Simulation summary

B4PAsSb2 [R3m], +0.5% uniaxial strain along [11-20] by LDA => volume 15.0 Å3/atom
Al3PAsSb [Cm, #8], pressure: 1 GPa by r2SCAN => volume 23.7 Å3/atom
TiW3C4 [Pmm2, #25] by PET-OMat-S (machine-learned potential) => volume 10.5 Å3/atom
2H-barium nickelate by rev-vdW-DF2 => volume 13.5 Å3/atom; vs measured: volume 13.20 Å³/atom (diffraction)